Calculated properties

At the MACE-MPA-0 (machine-learned potential) level, Cu₂HgIn₂S₅ (copper mercury indium sulfide) (space group No. 8) shows a bulk elastic modulus of 58 GPa.

At the DFT-r2SCAN level, Cd3Zn3S2Se4 (space group Pm) (+1.6% biaxial strain in the (001) plane) shows a maximum first-shell Cd–neighbour separation r_max of 2.674 angstrom and a lattice strain perpendicular to the (001) planes of -1.173 %.

According to MACE-MPA-0 (machine-learned potential), Y5ScFe2O2 (space group Amm2) has an average volume per atom of 19.9 Å³ per atom.

At the DFT-HSE06 level, NaAu₃HfTe₄ (sodium gold hafnium telluride) (space group No. 215) ((001) in-plane biaxial strain of +3.6%) shows an average volume per atom of 32.3 Å³ per atom.

At the SG4 level, NaMg2AlSe4 (space group I-42m) shows a static dielectric constant ε_0 of 7.6.

At the DFT (LDA) level, Ru₂Co₃Si₁₀ (ruthenium cobalt silicide) (space group No. 166) (remark: doubtful: it includes the strain energy of another functional's geometry) shows an E_form of -0.48 eV per atom.

At the PET-OMat-S (machine-learned potential) level, dicesium hexachloroplutonate (space group No. 164) shows an E_form of -2.15 eV per atom. Measurements on it find a formation enthalpy of -1982 kJ/mol (298.15 K, selected value of the NEA critical review).

According to MACE-MPA-0+D3(BJ) (machine-learned potential), BiSb₃P₄Te₄ (space group No. 1) has an average volume per atom of 28.2 Å³ per atom.